Calculated properties

Ba(OH)2·H2O [Pmc21]; HSE; ion-clamped dielectric constant: 2.64; refractive index (RI): 1.62; birefringence magnitude: 0.060; reflectance in the transparent region below the gap: 0.057; electronic dipole polarizability: 7.00 Å³ per formula unit
CuAu-ordered GaAlN2; HSE; ion-clamped dielectric constant: 4.66; refractive index (RI): 2.16; birefringence magnitude: 0.004; reflectance in the transparent region below the gap: 0.134; electronic dipole polarizability: 5.71 Å³ per formula unit [experiment: Al0.5Ga0.5N (alloy, P63mc): electronic permittivity 4.4 (film, in the basal plane, infrared ellipsometry)]
CaCO3 [P321]; r²SCAN; ion-clamped dielectric constant: 2.62; lattice contribution to the static dielectric constant: 5.87; refractive index (RI): 1.62; birefringence magnitude: 0.168; reflectance in the transparent region below the gap: 0.056; electronic dipole polarizability: 5.15 Å³ per formula unit [experiment: CaCO3 (R-3c): electronic permittivity 2.63 (in the basal plane, infrared reflectance); CaCO3 (calcite): refractive index 1.658 (at 589 nm, one index of a birefringent crystal); CaCO3 (calcite, R-3c): size of the birefringence 0.17 (at 589 nm)]
SnGeF6 [Fm-3m]; HSE; ion-clamped dielectric constant: 2.24; refractive index (RI): 1.50; birefringence magnitude: 0.000; reflectance in the transparent region below the gap: 0.040; electronic dipole polarizability: 10.3 Å³ per formula unit
ZnTiTeO6 [P-31c]; HSE; ion-clamped dielectric constant: 4.33; refractive index (RI): 2.08; birefringence magnitude: 0.290; reflectance in the transparent region below the gap: 0.123; electronic dipole polarizability: 12.6 Å³ per formula unit
K3V3O8 [P-3m1]; r²SCAN+U and HSE06; ion-clamped dielectric constant: 3.58; lattice contribution to the static dielectric constant: 7.18; refractive index (RI): 1.89; birefringence magnitude: 0.075; reflectance in the transparent region below the gap: 0.095; electronic dipole polarizability: 22.4 Å³ per formula unit
SrZnSb [C2/m]; r²SCAN and r²SCAN+rVV10; ion-clamped dielectric constant: 12.7; lattice contribution to the static dielectric constant: 6.52; refractive index (RI): 3.56; birefringence magnitude: 0.688; reflectance in the transparent region below the gap: 0.315; electronic dipole polarizability: 16.6 Å³ per formula unit
La4Ti5Si4O22 [C2/m]; r²SCAN+U and PBEsol+U; ion-clamped dielectric constant: 4.64; lattice contribution to the static dielectric constant: 18.9; refractive index (RI): 2.15; birefringence magnitude: 0.190; reflectance in the transparent region below the gap: 0.134; electronic dipole polarizability: 55.9 Å³ per formula unit
TaWO5 [C2/c]; r²SCAN+U and HSE06 (remark: has imaginary modes); ion-clamped dielectric constant: 5.50; refractive index (RI): 2.35; birefringence magnitude: 0.331; reflectance in the transparent region below the gap: 0.162; electronic dipole polarizability: 12.2 Å³ per formula unit; highest LO frequency of the IR-active modes: 994 cm-1
In2MoO6 [P42/mnm]; HSE; ion-clamped dielectric constant: 5.20; refractive index (RI): 2.28; birefringence magnitude: 0.113; reflectance in the transparent region below the gap: 0.152; electronic dipole polarizability: 15.4 Å³ per formula unit
Na3AgO2 [Ibam]; HSE; ion-clamped dielectric constant: 3.46; refractive index (RI): 1.86; birefringence magnitude: 0.119; reflectance in the transparent region below the gap: 0.090; electronic dipole polarizability: 9.31 Å³ per formula unit
Pt2SnSe6 [C2/m]; r²SCAN and r²SCAN+rVV10; ion-clamped dielectric constant: 12.6; lattice contribution to the static dielectric constant: 2.97; refractive index (RI): 3.55; birefringence magnitude: 0.871; reflectance in the transparent region below the gap: 0.314; electronic dipole polarizability: 40.1 Å³ per formula unit
BaNb2Xe5F22 [Fmmm]; r²SCAN; ion-clamped dielectric constant: 2.33; lattice contribution to the static dielectric constant: 4.08; refractive index (RI): 1.53; birefringence magnitude: 0.115; reflectance in the transparent region below the gap: 0.044; electronic dipole polarizability: 42.7 Å³ per formula unit
Li3VO4 [Pnma]; r²SCAN; ion-clamped dielectric constant: 3.00; lattice contribution to the static dielectric constant: 3.58; refractive index (RI): 1.73; birefringence magnitude: 0.044; reflectance in the transparent region below the gap: 0.072; electronic dipole polarizability: 8.19 Å³ per formula unit
BaNi2(PO4)2 [R-3]; PBEsol+U; ion-clamped dielectric constant: 3.41; lattice contribution to the static dielectric constant: 6.57; refractive index (RI): 1.85; birefringence magnitude: 0.041; reflectance in the transparent region below the gap: 0.088; electronic dipole polarizability: 16.4 Å³ per formula unit
Li2GeF6 [P42/mnm]; HSE; ion-clamped dielectric constant: 2.02; refractive index (RI): 1.42; birefringence magnitude: 0.012; reflectance in the transparent region below the gap: 0.030; electronic dipole polarizability: 5.51 Å³ per formula unit